double perovskite Sr2SmNbO6 by r2SCAN → average volume per atom 14.5 Å^3/atom
CsSbP2O7 [P1, no. 1] by r2SCAN → average volume per atom 18.4 Å^3/atom
rhenium phosphide ReP [P213, no. 198] by r2SCAN → average volume per atom 14.2 Å^3/atom
iron indium gallium oxide FeIn2GaO6 [P-6m2, no. 187] by r2SCAN+U → average volume per atom 11.7 Å^3/atom
hafnium iron germanide HfFe2Ge2 [Pbcm, no. 57] by r2SCAN → average volume per atom 14.5 Å^3/atom
rubidium lutetium hafnium oxide RbLuHfO4 [C2/m, no. 12] by r2SCAN → average volume per atom 16.0 Å^3/atom
LiRhTiO4 [Pmc21] by LDA → average volume per atom 9.9 Å^3/atom
rubidium silver zirconium sulfide Rb2Ag2ZrS4 [C222, no. 21] by r2SCAN+rVV10 → average volume per atom 26.9 Å^3/atom
intermetallic ZrTiCu2 [P3m1, no. 156] by r2SCAN → average volume per atom 15.6 Å^3/atom
Na2PdC2 [P-3m1] by r2SCAN → average volume per atom 17.9 Å^3/atom
manganese chloride Mn7Cl12 [P1, no. 1] by r2SCAN → average volume per atom 24.9 Å^3/atom
intermetallic BaZn [Cmcm, no. 63] by PBE → average volume per atom 35.5 Å^3/atom
intermetallic SmNi3Zn2 [P6/mmm, no. 191] by PBE → average volume per atom 15.2 Å^3/atom
NaGaSiS4 [I-4, no. 82] by HSEsol → average volume per atom 23.7 Å^3/atom
lithium tin fluoride Li2SnF6 [P-31m, no. 162] by r2SCAN+rVV10 → average volume per atom 10.4 Å^3/atom
LaCuTiO4 [Cmme] by r2SCAN → average volume per atom 13.4 Å^3/atom
NiBeB [Cmcm] by r2SCAN → average volume per atom 8.0 Å^3/atom
intermetallic RbCd2Bi2 [P-3m1, no. 164] by r2SCAN → average volume per atom 36.3 Å^3/atom
AcTeBr [Pnma, no. 62] by r2SCAN+D4 → average volume per atom 32.8 Å^3/atom
potassium iridium tin antimonide KIr2SnSb [P4/nmm, no. 129] by r2SCAN → average volume per atom 25.7 Å^3/atom
barium copper tin selenide BaCu2SnSe4 [Ama2, no. 40] by HSEsol → average volume per atom 25.8 Å^3/atom; vs experiment: volume 26.37 Å³/atom (298 K, diffraction)
sodium niobium vanadium oxide NaNbV2O8 [Pnma, no. 62] by r2SCAN+rVV10 → average volume per atom 14.5 Å^3/atom
radium barium tantalum oxide RaBa3Ta2O9 [P-6, no. 174] by r2SCAN → average volume per atom 18.1 Å^3/atom
Y2BiO3Br3 [P21/m, no. 11] by r2SCAN+rVV10 → average volume per atom 20.4 Å^3/atom
NH4SiBr3 [R3c, no. 161] by r2SCAN+rVV10 → average volume per atom 18.9 Å^3/atom
barium iron tantalum oxide Ba2FeTaO6 [P4/mmm, no. 123] by r2SCAN+U → average volume per atom 13.9 Å^3/atom
lanthanum cobalt chloride La2Co2Cl [P-6m2, no. 187] by r2SCAN → average volume per atom 23.3 Å^3/atom
copper telluride Cu3Te2 [R-3m, no. 166] by rev-vdW-DF2 → average volume per atom 19.8 Å^3/atom
calcium aluminum oxide Ca3Al2O6 [I4/mmm, no. 139] by r2SCAN → average volume per atom 11.5 Å^3/atom; vs experiment: Ca3Al2O6 (Pm-3m): volume 13.43 Å³/atom (diffraction)
YPO4·H2O [P32, no. 145] by r2SCAN+rVV10 → average volume per atom 9.7 Å^3/atom
strontium manganese oxide Sr4MnO6 [I4/mmm, no. 139] by r2SCAN → average volume per atom 14.5 Å^3/atom
cobalt titanium iodide Co2TiI7 [C2/m, no. 12] by r2SCAN+U+rVV10 → average volume per atom 33.4 Å^3/atom